Simulation summary

[DFT (PBE)] cubic ordered BaZr0.5Ti0.5O3 (Fm-3m): volume per atom = 14.1 Å^3/atom
[DFT (PBEsol)] hcp Li (P63/mmc), +2.4% biaxial strain in the (11-20) plane: volume per atom = 20.8 Å^3/atom; vs measured: unstrained Li (P63/mmc): volume = 21.34 Å³/atom (78 K, diffraction)
[PET-MAD-S 1.6+D3(BJ) (machine-learned potential)] spinel CdAl2S4 (Fd-3m): volume per atom = 19.2 Å^3/atom; vs measured: CdAl2S4 (I-4): volume = 22.82 Å³/atom (diffraction)
[RPBE] w-BN (P63mc): volume per atom = 6.0 Å^3/atom; vs measured: BN (F-43m): volume = 5.91 Å³/atom (diffraction)
[DFT (PBEsol)] orthorhombic Mg2Na2GeSe (Pmm2): volume per atom = 26.8 Å^3/atom
[DFT-LDA] hexagonal Rb2Te (P63/mmc), 1.5 GPa: volume per atom = 35.5 Å^3/atom
[DFT (PBE)] TaW3GeSi7 (Cm), +4.5% uniaxial strain along [010]: volume per atom = 14.5 Å^3/atom
[DFT (PBEsol)] CoNiAl2 (P2/m), +1.5% biaxial strain in the (010) plane: volume per atom = 12.3 Å^3/atom